First-principles data

rVV10 run on ReMoTe4 [P-6m2, #187] finished: volumetric mass density = 8.117 g cm⁻³, mean nearest-neighbour distance = 2.758 Å, a-axis lattice constant = 3.672 Å, c lattice constant = 13.88 Å, Te-site bond length averaged over the 3 nearest neighbours = 2.758 Å
GLLB-SC run on SnSi2O6 [C222] finished: computed direct band gap = 6.176 eV
PBEsol run on Sn2Co3S2 [R-3m, #166], biaxially strained by -2% in the (11-20) plane finished: V/N = 15 Å³/atom; vs measured: unstrained Sn2Co3S2 (R-3m): volume 15.54 Å³/atom (diffraction)
GLLB-SC run on GeSn2N4 [Pm] finished: computed energy gap = 1.3 eV